DFT results

1. In3Ag3Mg (R-3): r²SCAN net spin moment 0.00 Bohr magnetons per atom
2. Rh12Er2Ge7 (P-6): r2SCAN, for the best-conducting or the mean polarisation (remark: above a zero of ε1 at 0.43 eV that is too damped to count) energy ħω_pl of the lowest plasma resonance (highest-conductivity or mean polarisation) 18.35 eV
3. Zr4NbZn3 (P4/mmm): r2SCAN, from the Fermi surface average plasma frequency 3.70 eV
4. Ga5Mn2 (P4/mbm): r²SCAN (remark: the magnetic order is undecided) net spin moment 0.73 Bohr magnetons per atom; vs experiment: saturation moment per atom 0.3871 μB (magnetisation measurement)
5. Cd4HgS5 (I-4): HSE06 theoretical minimum direct band gap 1.73 eV
6. La2GeS (I41/amd): HSE06 theoretical E_gap 0.00 eV
7. MoFeO4 (P-1): HSE06 theoretical E_gap 2.00 eV
8. Ba3Mg3TeO14P2 (P321): HSE06 net spin moment 0.00 Bohr magnetons per atom
9. WC-type VN: r²SCAN volume 8.5 Å3/atom; vs experiment: VN (Fm-3m): volume 8.82 Å³/atom (293 K, diffraction)
10. Pd5Mn3 (Cmmm), transition: Curie: r2SCAN linear response paramagnetic Curie temperature θp from linear-response theory -290 K, magnon band width W_mag (linear-response method) 121 meV
11. SnHg2SiP4 (I-4), (101) slab: r²SCAN (remark: may be polar) specific surface energy 0.63 J/m^2
12. RuAs3O7 (C222_1): r²SCAN maximum magnetic moment on an individual atom 0.66 μB, volume magnetization μ0M 0.00 T, magnitude of the spin polarisation P at the Fermi energy 0.00 %, energy of the lowest non-ferromagnetic order relative to the ferromagnetic state -49 meV per magnetic atom